compound; space group; case; method; remark; theoretical Eg (direct) [eV]; experimental value
ordered Hf0.75Ti0.25O2; P4/mmm; on the lattice of Hf3ZrO8; HSEsol; -; 2.803; -
Hf2SrBaO6; P4/mmm; -1% uniaxial strain along [010]; PBE+D3(BJ)-ATM; -; 3.800; -
AlMgPO5; P21/c; +3.38% shear strain between [010] and [001]; r²SCAN; -; 5.935; -
monoclinic caustic soda; P21/m; -; HSE06; -; 4.853; -
ScTaO4; P-4m2; at 4.5 GPa; HSE06; -; 4.466; -
Ga2AlAs2Sb; Cm; -; HSE06@PBE; -; 0.698; -
ZnPtO2; P4/nmm; -2.25% biaxial strain in the (001) plane, other dimensions held; HSE06@PBE; -; 2.296; -
YNbO4 (yttrium orthoniobate); P-4m2; -; HSE06+D3(BJ); -; 3.506; YNbO4 (C2/c): optical gap = 4.3 eV (luminescence excitation spectrum)
PbRbI2Br; Pmmm; at 2 GPa; PBE+D3(BJ); -; 2.131; -
antifluorite dimagnesium germanide; -; -; PBEsol; doubtful: the gap is so narrow that the bands may be crossed or inverted; 1.037; smallest direct gap = 1.6 eV (fluorite, Γ15 to Γ1 transition, from optical spectra)
Ti2SrCaO6; Amm2; -3% biaxial strain in the (001) plane, other dimensions held; PBEsol; -; 2.446; -
SnO2 (stannic oxide); P42/nmc; -; HSE06; -; 2.892; SnO2 (tetragonal, P42/mnm): band gap = 3.6 eV
wurtzite aluminium nitride; P63mc; -; RPBE; -; 4.099; band gap = 6.2 eV (wurtzite, 298 K)
Mg2GeSiO6; R3; -2.4% biaxial strain in the (0001) plane; r2SCAN+D3(BJ); -; 6.023; -
AlGaIn2P4; P-4m2; +1% biaxial strain in the (001) plane; GLLB-SC; -; 2.263; -
Zn2CdMgO4; Pmm2; -2% biaxial strain in the (100) plane; r²SCAN; -; 1.327; -
magnesium aluminum oxide spinel; -; -; LDA; -; 5.248; -
PtHfS4; P2/m; -1.5% biaxial strain in the (100) plane; r2SCAN+rVV10; -; 1.154; -
K2TaNbO6; R3m; -; r²SCAN; -; 2.567; -
high-temperature clinoenstatite (MgSiO3); C2/c; -1% biaxial strain in the (010) plane; vdW-DF-cx; -; 4.724; unstrained MgSiO3 (enstatite, Pbca): band gap = 8.8 eV (300 K, normal-incidence specular reflectance)
TiGeO4; Cmmm; at 5 GPa; PBEsol; -; 1.246; -
PbSi3C4; P3m1; -0.75% uniaxial strain along [11-20]; AM05; doubtful: the gap is so narrow that the bands may be crossed or inverted; 1.298; -
NaAlTe2; I4/mcm; -; PBEsol; -; 1.241; -
Sr2PbZrO6; Fm-3m; -; HSE06; -; 4.248; -
Ta3Al3N8; Pm; -; HSE06; -; 2.998; -
Be2KBO3F2; R32; -1.6% uniaxial strain along [11-20]; PBE; -; 6.230; unstrained Be2KBO3F2 (R32): optical gap = 8.43 eV (UV absorption edge)
Al3Ga3PAs5; P3m1; on the lattice of In3Al3PAs5; PBE+D3; -; 0.488; -
BiSrBaCl; P4/mmm; -; r²SCAN; doubtful: the gap is so narrow that the bands may be crossed or inverted; 0.018; -
PbCa3O4; C2/m; -; HSE06@PBE; -; 3.612; -
Sn2CaSrO6; P4/mmm; -; HSE06; -; 2.888; -
SnSrCO; P3m1; -; LDA (VWN); -; 0.603; -
Cd4SSe2Te; P3m1; +2% biaxial strain in the (0001) plane; HSE06; -; 0.779; -